Crystal, Symmetry, System, Theory, Remark, Result, measured
La2AsTe, No. 166, "Pb_As, 25% Pb", r2SCAN, -, DOS near EF (about ±0.4 eV) 0.396 states/eV per atom, -
Ni3CuAl2, No. 65, "(100) slab, 3.5 Å film", HSE06, -, DOS near EF (about ±0.2 eV) 0.446 states/eV per atom, -
Sc6MnAs2, No. 189, "(10-10) slab, 12.5 Å film", HSE06, -, workfunction 2.81 eV, -
Y6ScGaN8, R-3m, "Si substituting for N (site 2 of 4), 1 in 24", r2SCAN, -, lattice constant a 3.413 Å; c 66.19 Å; mean distance between the dopant and its 6 nearest neighbours 2.646 Å; relative variation of the volume per atom 2.546 %, -
monocalcium aluminate (CaAl2O4), No. 11, -, HSE06, -, calculated width of the largest electronic gap close to EF 6.908 eV; calculated energy of the lowest unoccupied state relative to the highest occupied state 6.908 eV, -
V8Ru, I4/mmm, "(110) surface, 6.3 Å film", MACE-MPA-0 (machine-learned potential), -, surface formation energy 2.62 J/m2, -
HgC4N2H4Br2, C2/m, "(100) surface, 17.9 Å film", r2SCAN, -, slab thickness between the outermost nuclei 16.58 Å; shortest interatomic contact 1.083 Å, -
Zn4S3Te, No. 160, "neutral V_Zn (site 4 of 4), 32-atom cell, from the pure elements", MACE-MPA-0 (machine-learned potential), -, formation energy 2.58 eV, -
LaIrAl2, No. 160, -, HSE06, -, calculated band-gap energy 0.00 eV, -
Sn3TeSe8, -, "P_Se (next to 3 Sn) in a sheet, 1 in 24", vdW-DF2, -, workfunction 6.29 eV, -
FePd2Au, No. 123, -, EAM (force field), -, C44 70.62 GPa; Poisson's ratio (Hill) 0.382; polycrystalline longitudinal sound velocity 4.179 km/s; aggregate shear-wave velocity VS 1.827 km/s; elastic-constant Debye temperature TD 251.8 K, -
FePt4, R-3m, "(10-11) surface, 7.1 Å film", MACE-MPA-0 (machine-learned potential), -, surface formation energy 1.95 J/m2, -
VCo2NiSi5, No. 44, "(100) slab, 5.6 Å film", PBEsol, -, workfunction 4.77 eV, -
tantalum disulfide (TaS2), No. 166, "Au_Ta, 1 in 8", LDA, -, DOS near EF (about ±0.4 eV) 0.475 states/eV per atom, -
Ag7Cu2, C2/m, -, PET-OMat-S (machine-learned potential), -, mean atomic volume 16.5 Å³ per atom, -
HfTi5In6, No. 71, "(001) slab, 12.6 Å film", r2SCAN, -, mean nearest-neighbor separation 2.945 Å; slab thickness between the outermost nuclei 10.95 Å; shortest interatomic contact 2.879 Å, -
Rb2ZnGe, Cmcm, "neutral Zn vacancy, 32-atom cell, from the pure elements", r2SCAN, -, formation energy 1.76 eV, -
Co2Ni7, P-31m, "(11-20) surface, 6.4 Å film", r2SCAN, -, net magnetic moment μ 1.05 Bohr magnetons per atom, -
IrRh3, I4/mmm, "(100) surface, 3.8 Å film", LDA, doubtful: it includes the strain energy of another functional's geometry, surface formation energy 3.09 J/m2, -
Ag5PdAl9, R3, -, HSE03+SOC, -, calculated band-gap energy 0.00 eV, -
Cu2ZnSiSe2Te2, C2, -, TM, doubtful: it includes the strain energy of another functional's geometry, formation energy per atom -0.18 eV per atom, -
HfNi2Ga, No. 225, "(110) slab, 6.4 Å film", r2SCAN, -, DOS near EF (about ±0.2 eV) 0.492 states/eV per atom, -
Cu2SiSe3, No. 9, -, HSE06, -, lattice constant a 6.708 Å; b-axis length 11.84 Å; c 6.675 Å; ρ 5.161 g/cm³; mean nearest-neighbor separation 2.318 Å; conventional-cell β 107.9 °, "a = 6.669, b = 11.797, c = 6.633 Å (single crystal, single-crystal X-ray diffraction, on the paper's own axes), density = 5.15 g/cm³ (β, monoclinic)"
gallium fluoride (GaF3), No. 166, -, TASK, -, conduction-band effective mass 0.45 m0, -
WMo4S10, Cm, "sheet, 2 layers", BEEF-vdW, doubtful, E_vac − E_VBM 5.78 eV, -
Cd4S3Se, No. 12, "(010) slab, 3.9 Å film", HSE06, doubtful: it includes the strain energy of another functional's geometry, surface formation energy 0.39 J/m2, -
MoRuGe, No. 187, "(11-20) slab, 4.2 Å film", HSEsol+SOC, -, DOS near EF (about ±0.2 eV) 0.476 states/eV per atom, -
SiGe, No. 8, -, PBEsol, -, formation energy per atom 0.02 eV per atom, -
MgZnS2, No. 122, "(110) slab, 3.9 Å film", r2SCAN, -, E_vac − E_VBM 6.59 eV, -
Nb2CuCS2, No. 156, "(11-20) slab, 10.0 Å film", vdW-DF3-opt1, doubtful: it includes the strain energy of another functional's geometry, surface formation energy 1.67 J/m2, -
Pd3Bi, No. 51, "(100) slab, 16.4 Å film", r2SCAN, -, DOS near EF (about ±0.2 eV) 0.476 states/eV per atom, -
MgHg3Te4, R3m, "(11-20) surface, 6.9 Å film", r2SCAN, -, electron affinity 3.94 eV, -